Simulation summary

Within r2SCAN, lithium mercury scandium telluride (Li2HgSc2Te5) (R3m, rhombohedral) is found to have a high-frequency dielectric constant of 9.83. Within HSE06, RhTeI (F-43m, cubic) is found to have a calculated Eg (direct) of 1.55 eV and a calculated band gap with SOC of 1.05 eV. cesium calcium thorium fluoride (CsCaThF7) (Amm2, orthorhombic) was studied in HSE06, where its calculated Eg (direct) equals 7.87 eV, its crystallographic density Dx equals 4.51 g/cm³ and its energy relative to competing phases equals 54 meV per atom. Within PBE, Ti2VIn intermetallic (P42/mmc, tetragonal) is found to have a maximum on-site magnetic moment of 1.35 Bohr magnetons, a net magnetization of 0.00 T, a magnitude of the spin polarization at the Fermi level of 0.0 % and an energy change from FM to the most stable non-FM ordering of -65 meV per magnetic atom. Al4AsP3 (I-42m) was studied in HSEsol, where its ΔEf equals -0.68 eV atom⁻¹. Within r²SCAN+rVV10, BaMgTe2 (Pnma) is found to have a magnetic moment per atom of 0.00 μB/atom. Within HSE06, NaB2F7 (P21, monoclinic) is found to have a calculated E_gap of 10.47 eV. Within an optimally tuned hybrid (PBE-based, with a spin-orbit correction), cubic SrTiO3 (Pm-3m) is found to have a calculated Eg^dir − Eg (optimally tuned hybrid) of 0.34 eV. barium strontium rhenium oxide (BaSrReO4) (I4mm, tetragonal) was studied in a learned potential, which relaxed it where DFT didn't, where its MLFF-relaxed volume equals 14.51 A^3/atom, its formation energy of the structure optimised solely with a machine-learnt potential equals -2.498 eV atom⁻¹ and its ML-predicted energy above hull at the ML-relaxed geometry equals 74 meV per atom. The (112) surface of Ba3OsON4 (I4/mcm) was studied in PET-MAD, where its E_ads(H2O, molecular) (MLIP energies and geometries) equals -1.27 eV and its E_ads(dissociated H2O, adjacent fragments, MLIP//MLIP) equals -1.69 eV. Within r²SCAN linear response, mean field, K2Ca3Cu2O4(CO3)2 (Cmce) is found to have a mean-field T_N from linear-response exchange constants of 403 K. Within HSE06, Li2NaPO4 (Cmc21, orthorhombic) is found to have a calculated Eg (direct) of 7.13 eV. lithium manganese orthosilicate (Li2MnSiO4) (Pmn21, orthorhombic) was studied in r2SCAN, where its magnetic moment per atom equals 0.00 μB/atom. lithium molybdenum nitride (Li7Mo4N8) (R-3m, rhombohedral) was studied in r2SCAN, where its calculated E_gap equals 0.00 eV. SnHf2O2S4 (P-3m1, trigonal) was studied in HSE06, where its calculated Eg (direct) equals 2.74 eV. chromium rhenium silicide (Cr2ReSi6) (I4/mmm, tetragonal) was studied in r2SCAN, where its calculated E_gap equals 0.00 eV. gallium chromium selenide (GaCrSe2) (R-3m, rhombohedral) was studied in r²SCAN+rVV10, where its atomic volume equals 20.1 A^3/atom. scandium zinc germanide (Sc2ZnGe) (Amm2, orthorhombic) was studied in r2SCAN, where its maximum on-site magnetic moment equals 0.18 Bohr magnetons, its net magnetization equals 0.10 T, its magnitude of the spin polarization at the Fermi level equals 23 % and its energy change from FM to the most stable non-FM ordering equals 8.2 meV per magnetic atom. high-pressure hexagonal lithium carbonate was studied in r2SCAN, where its modulus of rigidity equals 45.9 GPa and its Young's modulus E equals 116 GPa. Within r²SCAN+rVV10, rubidium beryllium oxide (Rb2Be2O3) (Pnma, orthorhombic) is found to have a ΔEf of -2.31 eV atom⁻¹. Within r2SCAN, Ni2Cu3Al6 intermetallic (Immm, orthorhombic) is found to have a crystallographic density Dx of 5.39 g/cm³, a cohesive energy of the solid of 4.25 eV atom⁻¹ and a N(EF) of 0.233 per eV per atom. When WO3 (P21/c) is measured, the smallest direct gap is 3.5 eV (direct optical gap, photoelectrochemical). Within r2SCAN, tungsten(VI) oxide (WO3) (P6mm, hexagonal) is found to have a calculated Eg (direct) of 3.24 eV. Experimentally, Na2MoO4 (Fd-3m) has a formation enthalpy of -2.171 eV/atom (powder, 298.15 K, solution calorimetry in NaOH solution). sodium molybdate (Na2MoO4) (Cmcm, orthorhombic) was studied in r2SCAN, where its ΔEf equals -2.20 eV atom⁻¹. cesium scandium antimonide (Cs3Sc2Sb3) (P-62m, hexagonal) was studied in HSE06, where its calculated E_gap equals 0.99 eV. Within r2SCAN, chromium beryllium silicide (Cr2Be3Si) (P63/mmc, hexagonal) (non-spin-polarized) is found to have a crystallographic density Dx of 4.71 g/cm³, a cohesive energy of the solid of 4.02 eV atom⁻¹ and a N(EF) of 0.48 per eV per atom. ordered Cs0.75Li0.25Sn (Pmmn, orthorhombic) (non-spin-polarized) was studied in r2SCAN, where its atomic volume equals 44.9 A^3/atom. lithium beryllium nitride (LiBeN) (P4/nmm, tetragonal) was studied in r2SCAN, where its ΔEf equals -0.97 eV atom⁻¹. ZrVB4 (P6/mmm) was studied in r2SCAN, where its ΔEf equals -0.87 eV atom⁻¹. sodium aluminum arsenide (Na3AlAs2) (Ibam, orthorhombic) was studied in DD-r²SCANH with spin-orbit coupling, where its difference between the lowest direct and fundamental band gaps (E_dir − Eg) in DD-r2SCANH equals 0.09 eV. Within r2SCAN, thallium barium bismuth telluride (TlBa2BiTe4) (Cmmm, orthorhombic) is found to have a calculated E_gap of 1.28 eV. ordered Sr2Hg0.5Cd0.5Sn (P4/mmm, tetragonal) was studied in r2SCAN, where its crystallographic density Dx equals 5.72 g/cm³, its energy relative to competing phases equals 9 meV per atom, its cohesive energy of the solid equals 2.58 eV atom⁻¹ and its N(EF) equals 0.024 per eV per atom. Within r²SCAN+rVV10, K2CaY2S5 (R3m) is found to have a crystallographic density Dx of 3.01 g/cm³, an energy relative to competing phases of 47 meV per atom and a cohesive energy of the solid of 5.03 eV atom⁻¹.